Calculated properties

C3H9ClSi in P21/m, monoclinic, at 0.5 GPa by rVV10 (remark: doubtful) → reciprocal of the direction-averaged inverse hole effective mass 1.752 m0
Zr4C2SO in R-3m, rhombohedral by GGA-PBEsol → average DOS within approximately ±0.2 eV of the Fermi level 0.267 states/eV per atom
Yb2O2S in P-3m1, at 6 GPa by HSE06+BSE → RI at 589 nm (incl. excitons) 2.332
TiV2NbO8 in P2/m, monoclinic, at 5 GPa by r²SCAN → net magnetic moment μ 0.2 μ_B/atom
tetragonal copper cadmium germanium selenide, -4.5% biaxial strain in the (100) plane, other dimensions held by PBEsol+D3(BJ) (remark: doubtful: the gap is so narrow that the bands may be crossed or inverted) → calculated minimum direct band gap 0.051 eV; vs experiment: unstrained Cu2CdGeSe4 (I-42m): band gap = 1.29 eV (300 K)
Ru7Rh2Ni in P3m1, trigonal, -1.5% biaxial strain in the (0001) plane by r²SCAN → (0001) out-of-plane strain 0.931 %
Ga2NP in Pmn21, orthorhombic by HSE → volume per atom 15 Å³/atom
NbW3NiSi7 in Pmm2, orthorhombic by GGA-PBEsol → volume per atom 15 Å³/atom
Ti3Mn2Pd in P4/mmm, tetragonal by GGA-PBEsol → average DOS within approximately ±0.2 eV of the Fermi level 0.463 states/eV per atom
Au4In3Sn3Sb2 in R3m by r²SCAN → E_form -0.1 eV atom⁻¹
Ga4BN4Sb in R3m by MACE-MPA-0 (machine-learned potential) → B0 77 GPa
Ag2HgPbS2Te2 in C2, monoclinic by r²SCAN → average DOS within approximately ±0.2 eV of the Fermi level 0.164 states/eV per atom